DFT results

Crystal  Space group  Case  Theory  Remark  Result  expt.
Zr5Se5O3  Cm, #8  -  vdW-DF-cx  -  density of states within about 0.4 eV of the Fermi level 0.317 states/eV per atom  -
GeSi7  R3m, #160  substitutional In on the Si site (site 12 of 14), 1 out of 42  HSE06  -  computed widest gap near the Fermi level 0.686 eV; computed gap between filled and empty levels 0.000 eV  -
Ga3Cu4ScO8  P2/m, #10  neutral O vacancy defect (site 3 of 4), cell size N_atoms = 32  r2SCAN+rVV10  -  computed widest gap near the Fermi level 1.556 eV; computed gap between filled and empty levels 1.556 eV  -
WMo3S4Te4  Pmm2  neutral Mo-on-Te antisite (next to 3 Mo), 24-atom cell  SCAN+rVV10  -  net spin moment of the cell 2.002 μB; largest spin moment on one atom 1.737 μB  -
MnPdGa2  P4/mmm  (110) surface, 7.9 Å film  PBEsol  -  density of states within about 0.2 eV of the Fermi level 0.539 states/eV per atom; spin polarisation near the Fermi level -15.83 %; largest spin moment on one atom 3.017 μB  -
LiRbCl2  Cmcm, #63  (100)-oriented surface, d_slab = 10.2 Å  PET-OMat-S+D3(BJ) (machine-learned potential)  -  surface energy 0.4 J/m2  -
Al2Ir6B  -  film with its surfaces parallel to the (111) planes, slab thickness of about 9 Å, indexed in the ordered cell, Al atoms nearest the surface replaced with Ga  r2SCAN  -  density of states within about 0.2 eV of the Fermi level 0.820 states/eV per atom  -
ZnCoLa  P-62m, #189  -  r2SCAN  -  density of states within about 0.2 eV of the Fermi level 0.666 states/eV per atom  -
TaMo5  C2/m  -  HSE06  -  density of states within about 0.4 eV of the Fermi level 0.417 states/eV per atom  -
In2Co3O8  C2/m, #12  neutral In self-interstitial, cell size N_atoms = 26  N12  doubtful: a label or description may not fit the structure that was computed  density of states within about 0.4 eV of the Fermi level 0.410 states/eV per atom; spin polarisation near the Fermi level -14.49 %; net spin moment of the cell 0.994 μB; largest spin moment on one atom 0.801 μB  -
RhAgRb2Cl6  P-3m1, #164  -  r2SCAN+D3(BJ)-ATM  -  computed smallest direct gap 1.675 eV  -
GaV2C MAX phase  -  substitutional Si on the Ga site, 1 out of 8  PET-MAD-S 1.6 (machine-learned potential)  -  substitution energy 0.1 eV  -
CuCsF3  P4/mbm, #127  (101)-oriented surface, d_slab = 10.0 Å  PBEsol  doubtful  electron affinity 5.4 eV  -
PtGe2  P-1, #2  neutral Pt-on-Ge antisite defect (site 1 of 2), cell size N_atoms = 36  PBEsol  -  density of states within about 0.4 eV of the Fermi level 0.397 states/eV per atom  -
Hf5S7Se3  -  substitutional As on the S site (site 6 of 7) in a sheet, 1 out of 14  r2SCAN  -  lattice constant a 3.673 Å; lattice constant b 16.05 Å; height between the outermost atoms 3.264 Å; mean distance from the doped site to its 3 nearest neighbours 2.654 Å; change in area per atom -0.514 %  -
Zn2CuP2O8  P-1, #2  -  PBEsol  -  lowest optical phonon at the zone centre (negative if imaginary) 104.3 cm⁻¹  -
In2Ga4P5Sb  Cm  Sn substituting for Ga (site 4 of 4), 1 in 12  r2SCAN  -  lattice constant a 13.37 Å; lattice constant b 4.084 Å; lattice constant c 11.51 Å; mean distance from the doped site to its 4 nearest neighbours 2.579 Å; change in volume per atom 1.953 %  -
Pt5Ag4  I4/mmm, #139  -  r2SCAN  -  bulk modulus 178 GPa  -
Ti5MgN6  C2/m, #12  substitutional Mo on the Ti site (site 3 of 3), 1 out of 15  PBEsol  -  substitution energy 2.8 eV  -
Sc2RuAgC  P4/mmm  Au substituting for Ru, 1 in 6  r2SCAN  -  lattice constant a 4.590 Å; lattice constant c 3.890 Å; mean distance from the doped site to its 2 nearest neighbours 2.013 Å; change in volume per atom 1.023 %  -
Al2BaO4  P21/m, #11  -  r2SCAN  doubtful  electron effective mass 1.48 m_e  -
Pt4Ca3Si2  C2/m, #12  (010)-oriented surface, d_slab = 4.2 Å  r2SCAN  -  work function 3.4 eV  -
Fe2MnGe  F-43m, #216  -  LDA  -  magnetic moment 0.7 μB/atom  Fe2MnGe (alloy, P63/mmc): saturation moment per atom = 1.275 μB (10 K, SQUID magnetometry up to 5 T)
HfCrCN  Cm, #8  neutral N vacancy defect, cell size N_atoms = 32  mBEEF  doubtful: the moment doesn't fit the electron count, so bands are partly filled on this k-mesh  net spin moment of the cell 0.731 μB; largest spin moment on one atom 2.777 μB  -
SnZrHf  Pnma, #62  -  AM05  -  density of states within about 0.4 eV of the Fermi level 0.825 states/eV per atom  -
α-SrCN2  -  -  PBEsol+D3  -  computed widest gap near the Fermi level 3.635 eV; computed gap between filled and empty levels 3.635 eV  -
Sn4ZnCo2  R-3m, #166  (10-11)-oriented surface, d_slab = 10.8 Å  rev-vdW-DF2  -  work function 4.5 eV  -
Sc6SbSe5  C2/m, #12  -  r2SCAN  -  formation energy -1.7 eV/atom  -
CrNi4  I4/m  (110) surface, 11.7 Å film  r2SCAN  -  mean distance to the nearest neighbour 2.402 Å; distance between the film's outermost nuclei 10.73 Å; shortest distance between two atoms 2.366 Å  -
AlGa3PSb3  Amm2, #38  substitutional Se on the Sb site (next to 4 Ga), 1 out of 12  PBEsol  doubtful  substitution energy -0.4 eV  -
CrAl  P4/nmm  (001) surface, 11.6 Å film  r2SCAN  -  density of states within about 0.2 eV of the Fermi level 0.344 states/eV per atom  -
NiRhLaP2  P4/nmm, #129  (100)-oriented surface, d_slab = 10.2 Å  HSE06  -  work function 3.8 eV  -